crystal & symmetry & case & functional & remark & result & expt. \\
\hline
Ti-Ni-Cu compound TiNi$_{5}$Cu$_{2}$ & I4/mmm & biaxially strained by +0.8% in the (001) plane & r2SCAN+rVV10 & doubtful: the average over energy may be far from the value at the Fermi level itself, and can even change the other way & density of states within about 0.2 eV of the Fermi level 0.673 states/eV per atom & - \\
L12 Fe$_{3}$Ge & - & UUD spin structure & DFT (r2SCAN) & - & density of states within about 0.2 eV of the Fermi level 0.650 states/eV per atom; mean Fermi velocity 2.826 10⁵ m/s; spin polarisation near the Fermi level 5.04 %; largest spin moment on one atom 2.774 μB & Fe3Ge (Pm-3m): ordered moment = 2.2 μB (for Fe, magnetization and Mossbauer spectroscopy) \\
Ti-Co-Al compound TiCoAl$_{2}$ & P4/mmm & - & DFT (r2SCAN) & - & density of states within about 0.2 eV of the Fermi level 0.690 states/eV per atom; mean Fermi velocity 3.447 10⁵ m/s; shear modulus (Hill average) 97.55 GPa; Young's modulus (Hill average) 240.2 GPa; elastic constant C11 269.5 GPa; elastic constant C12 74.56 GPa & - \\
C15 Ni$_{2}$Hf & - & - & LAK & - & density of states within about 0.2 eV of the Fermi level 0.506 states/eV per atom & - \\
BiFe$_{2}$Sr$_{2}$SbN & Cm & - & hybrid DFT (HSE06) & - & density of states within about 0.2 eV of the Fermi level 0.099 states/eV per atom; spin polarisation near the Fermi level -8.04 %; largest spin moment on one atom 2.948 μB & - \\
Mo$_{2}$CrSi$_{2}$C$_{5}$ & P3m1 & - & MVS & - & density of states within about 0.2 eV of the Fermi level 0.338 states/eV per atom & - \\
Ta-Co compound TaCo & Pnma & - & hybrid DFT (HSE06) & - & density of states within about 0.2 eV of the Fermi level 0.270 states/eV per atom; shear modulus (Hill average) 113.0 GPa; Young's modulus (Hill average) 294.8 GPa; Poisson's ratio (Hill average) 0.304; longitudinal speed of sound in a polycrystal 5.308 km/s; transverse speed of sound in a polycrystal 2.818 km/s & - \\
Ca-Mg-Pt-Al compound Ca$_{2}$MgPt$_{4}$Al$_{3}$ & P-4m2 & - & DFT (PBEsol) & - & density of states within about 0.2 eV of the Fermi level 0.416 states/eV per atom & - \\
La$_{3}$In$_{2}$Ge$_{4}$ (lanthanum indium germanide) & C2/m & - & DFT (PBEsol) & - & density of states within about 0.2 eV of the Fermi level 0.432 states/eV per atom & - \\
PdAu2Zn5 & I4/mmm & - & DFT-LDA & - & density of states within about 0.2 eV of the Fermi level 0.210 states/eV per atom & - \\
Ni-Ag-In compound Ni$_{2}$AgIn$_{2}$ & P3m1 & - & DFT-LDA & - & density of states within about 0.2 eV of the Fermi level 0.563 states/eV per atom & - \\
Cr-Ni-Al compound CrNi$_{3}$Al$_{2}$ & Cmmm & keeping the CrRu$_{3}$Al$_{2}$ lattice & DFT (PBEsol) & - & density of states within about 0.2 eV of the Fermi level 0.640 states/eV per atom; spin polarisation near the Fermi level 11.43 %; largest spin moment on one atom 2.783 μB; magnetocrystalline anisotropy (positive for an easy axis) 0.003 meV/atom; magnetocrystalline anisotropy per volume (positive for an easy axis) 0.037 MJ/m³; orbital moment of the most magnetic element -0.003 μB & - \\